{"formula": "cubic Laves phase Co2Nb", "case": "uniaxial [111] strain of -1.2%", "xc": "PET-MAD-S 1.6 (machine-learned potential)", "atomic volume [A^3/atom]": 12.3, "experiment": "unstrained Co2Nb (Fd-3m): volume 12.95 Å³/atom (diffraction)"}
{"formula": "ZnInCsSe2", "sg": "Cmme, no. 67", "xc": "r2SCAN meta-GGA", "remark": "doubtful", "effective mass of electrons [m₀]": 0.22}